First-principles data

zinc sulphide (ZnS) [Cm] by Stillinger-Weber (force field) -> mean atomic volume 20 A^3/atom; vs experiment: ZnS (4-layer polytype, P63mc): volume 19.81 Å³/atom (diffraction)
Hf2SnS6 [P-31m], sheet, 1 layer by optB88-vdW -> ionisation energy 7.0 eV
SrLaPd2As2 [P-3m1], (11-20)-oriented surface, 8.6 Å thick film by PBEsol -> workfunction 4.0 eV
GdH2O2Cl [P21/m], neutral H vacancy (site 2 of 2), 24-atom cell by MS0 (remark: doubtful) -> total magnetization of the cell 27 Bohr magnetons, maximum spin magnetic moment on a single atom 6.831 Bohr magnetons
PtNiS4 [P2/m], two-dimensional (2D) nanosheet, layer count 2 by r²SCAN+D3(BJ) -> calculated smallest direct gap 0.531 eV
Sc3Ru2Cu [P4/mmm], (110) surface, 4.5 Å film by vdW-DF-C09 (remark: doubtful: it includes the strain energy of another functional's geometry) -> surface energy γ 2.1 J m⁻²
HfRhCuAl [F-43m], Zr dopant on a Hf site (Zr_Hf), on 1 of 8 sublattice sites by r2SCAN -> lattice constant a 6.232 Å, average distance from the impurity site to the 8 nearest atoms 2.722 Å, relative change in volume per atom 0.273 %
Pt3TeS2Se3 [Cm], two-dimensional (2D) nanosheet, 1 layer thick by r²SCAN+D3(BJ) -> average distance from each atom to its closest neighbor 2.466 Å, thickness excluding van der Waals radii 2.873 Å, lattice constant a 3.675 Å, lattice constant b 19.10 Å
Ni4AgIn [F-43m] by r²SCAN+SOC (remark: not the ground state; doubtful) -> mean density of states in a window of roughly ±0.4 eV centred on E_F 0.988 states/eV per atom
Co3Ga2Al2 [R-3m] by LDA -> mean density of states in a window of roughly ±0.2 eV centred on E_F 0.703 states/eV per atom
ScCu5Ga6Si [P1], middle pair by MACE-MPA-0 (machine-learned potential) -> E_int of the pair (< 0 for attraction) -0.109 eV
YMnNi4 [F-43m], Zr dopant on an Y site (Zr_Y), on 1 of 4 sublattice sites by HSE06 -> mean density of states in a window of roughly ±0.4 eV centred on E_F 0.451 states/eV per atom, spin polarization near the Fermi level -29.88 %, total magnetization of the cell 23.95 Bohr magnetons, maximum spin magnetic moment on a single atom 4.394 Bohr magnetons
Al5AsSb4 [Imm2], (100) surface, 6.4 Å film by r²SCAN+rVV10 -> CBM depth below vacuum 4.9 eV
ZrBr2I2 [P-1], Ti substituting for Zr, 1 in 6 by rVV10 -> calculated largest energy gap near the Fermi level 1.089 eV, calculated occupied-unoccupied gap 1.089 eV
epsilon-gallium selenide, B dopant on a Se site (B_Se) (site 1 of 2), on 1 of 16 sublattice sites by r²SCAN+D3(BJ) -> maximum spin magnetic moment on a single atom 0.066 Bohr magnetons
CaMg5Y4 [P4/mmm], (101)-oriented surface, 11.1 Å thick film by r2SCAN -> calculated bandgap 0.0 eV